r2SCAN run on lead magnesium tin selenide Pb₂MgSnSe₄ [P2/m], uniaxial strain ε = +0.75% along [010] (remark: without LO-TO splitting) finished: highest Γ-point phonon frequency = 179 cm^-1
PBEsol run on Sr₄Zn intermetallic [Pm-3m], in the Sr₄Ag lattice (remark: without LO-TO splitting) finished: highest Γ-point phonon frequency = 156 cm^-1
r2SCAN run on Be₅HgS₃Se₃ [P3m1] (remark: without LO-TO splitting) finished: highest Γ-point phonon frequency = 629 cm^-1
PBEsol run on cesium potassium thallium oxide CsKTl₂O₂ [Cm] (remark: without LO-TO splitting) finished: highest Γ-point phonon frequency = 357 cm^-1
PBEsol run on Ge₂Pb₃S₃Se₂ [R3m] (remark: without LO-TO splitting) finished: highest Γ-point phonon frequency = 236 cm^-1
vdW-DF2 run on MoC [Cmcm], at 12 GPa (remark: without LO-TO splitting) finished: highest Γ-point phonon frequency = 517 cm^-1
PET-OMAD-S (machine-learned potential) run on Al₂O₄Zn spinel, uniaxial strain ε = -1.5% along [110] (remark: without LO-TO splitting) finished: highest Γ-point phonon frequency = 753 cm^-1; vs measured: unstrained Al2O4Zn (Fd-3m): highest zone-centre phonon = 758 cm⁻¹ (single crystal, Raman)
r2SCAN run on GaAlBi₂ intermetallic [R3m] (remark: without LO-TO splitting) finished: highest Γ-point phonon frequency = 289 cm^-1
PBEsol run on AlAsGaSb [R3m], strained +3% in shear between [11-20] and [0001] (remark: without LO-TO splitting) finished: highest Γ-point phonon frequency = 357 cm^-1
PBEsol run on Ag₂Br₂HgI₂ [P1], ε_biax = +1.5% in the (010) plane, all other strains zero (remark: without LO-TO splitting) finished: highest Γ-point phonon frequency = 143 cm^-1
PET-MAD-S 1.6 (machine-learned potential) run on cadmium zinc selenide CdZn₄Se₅ [R3m], biaxial ε_∥ = -2.25%, (0001) plane (remark: without LO-TO splitting) finished: highest Γ-point phonon frequency = 246 cm^-1
r2SCAN run on rubidium yttrium fluoride RbYF₄ [P4/mmm] (remark: without LO-TO splitting) finished: highest Γ-point phonon frequency = 417 cm^-1
r2SCAN run on Mg₂Y₃Sc intermetallic [P4/mmm] (remark: without LO-TO splitting) finished: highest Γ-point phonon frequency = 225 cm^-1
HSE06 run on AsGaInP [R3m], biaxial ε_∥ = -1.5%, (0001) plane (remark: without LO-TO splitting) finished: highest Γ-point phonon frequency = 367 cm^-1
GFN1-xTB (tight binding) run on Al₅As₄Sb [R3m], in the Ga₅As₄Sb lattice (remark: without LO-TO splitting) finished: highest Γ-point phonon frequency = 337 cm^-1
rev-vdW-DF2 run on cesium palladium selenide Cs₂Pd₃Se₄ [Fmmm] (remark: without LO-TO splitting) finished: highest Γ-point phonon frequency = 247 cm^-1